Simulation summary

| formula | symmetry | experiment | functional | remark | maximum zone-center phonon frequency (no LO-TO splitting) [1/cm] |
|---|---|---|---|---|---|
| double perovskite Ba2InNbO6 | - | - | r²SCANh | without LO-TO splitting | 813 |
| Ca2Ge7O16 | P-4b2 | - | r²SCANh | without LO-TO splitting | 893 |
| Na2Ge(OH)6 | R-3 | - | r²SCAN+rVV10 | without LO-TO splitting | 3652 |
| CaLaCrTiO6 | Pc | - | r²SCAN+U | without LO-TO splitting | 766 |
| LiNO3 | R-3c | highest zone-centre phonon = 1385 cm⁻¹ (single crystal, polarized Raman spectroscopy) | r²SCANh | without LO-TO splitting | 1443 |
| YSc3O6 | P21/m | - | r²SCANh | without LO-TO splitting | 692 |
| HgP | R-3m | - | r²SCANh | without LO-TO splitting | 537 |
| Cd2InMo3Se8 | R-3m | - | r2SCAN | without LO-TO splitting | 236 |
| BiSbTeSe2 | R3m | highest zone-centre phonon = 186.6 cm⁻¹ (5 K, polarised Raman scattering) | r²SCAN+rVV10 | without LO-TO splitting | 186 |
| ZnZrNb2O8 | C2/c | - | HSE06 | without LO-TO splitting | 849 |
| Ga3SiCN3 | Pm | - | r²SCAN+rVV10 | without LO-TO splitting | 802 |
| CdZn2S3 | Fdd2 | - | r²SCANh | without LO-TO splitting | 335 |
| CrTiSbO6 | P-421m | - | r²SCAN+U | without LO-TO splitting | 803 |
| KMgBO3 | P213 | - | r²SCANh | without LO-TO splitting | 1353 |
| Mg2HgS3 | Cmc21 | - | r²SCAN+rVV10 | without LO-TO splitting | 360 |
| monoclinic SrAl2O4 | - | - | r²SCANh | without LO-TO splitting | 908 |
| Ca3Zr2O7 | Cmcm | - | PBE0 | without LO-TO splitting | 797 |
| hexagonal Ga2S3 | - | Ga2S3 (Cc): highest zone-centre phonon = 411 cm⁻¹ (powder, infrared spectroscopy) | r²SCANh | without LO-TO splitting | 413 |
| tetragonal BaMoO4 | - | highest zone-centre phonon = 892 cm⁻¹ (spontaneous Raman) | B3LYP | without LO-TO splitting | 913 |
| BeGa2Te4 | I-4 | - | r²SCANh | without LO-TO splitting | 449 |
| CdAlSbTe | R3m | - | HSE06+D3 | without LO-TO splitting | 324 |
| CuGe12Si16P3 | P1 | - | r2SCAN | without LO-TO splitting | 500 |
| Mg3ZnSe4 | Pmn21 | - | r²SCANh | without LO-TO splitting | 308 |
| NaBiTe2 | Fd-3m | - | r²SCAN+rVV10 | without LO-TO splitting | 147 |
| Be2Si2AsP3 | C2 | - | r²SCANh | without LO-TO splitting | 594 |
| Sr2CaBN3 | P4/mmm | - | r2SCAN | without LO-TO splitting | 1712 |
| BiSbTe3 | R3m | BiSbTe3 (alloy, R-3m): highest zone-centre phonon = 155.5 cm⁻¹ (Raman) | r²SCAN+rVV10 | without LO-TO splitting | 164 |
| CdAlAsSe | Pca21 | - | r2SCAN | without LO-TO splitting | 361 |
| LaZrSbO6 | P312 | - | PBE0 | without LO-TO splitting | 675 |
| CdPt3O6 | Cmmm | - | HSE06 | without LO-TO splitting | 729 |
| BaSnGe3O9 | P-6c2 | highest zone-centre phonon = 904 cm⁻¹ (powder, Raman) | r²SCANh | without LO-TO splitting | 935 |
| Sr2Hf7O16 | R-3 | - | r²SCAN0 | without LO-TO splitting | 811 |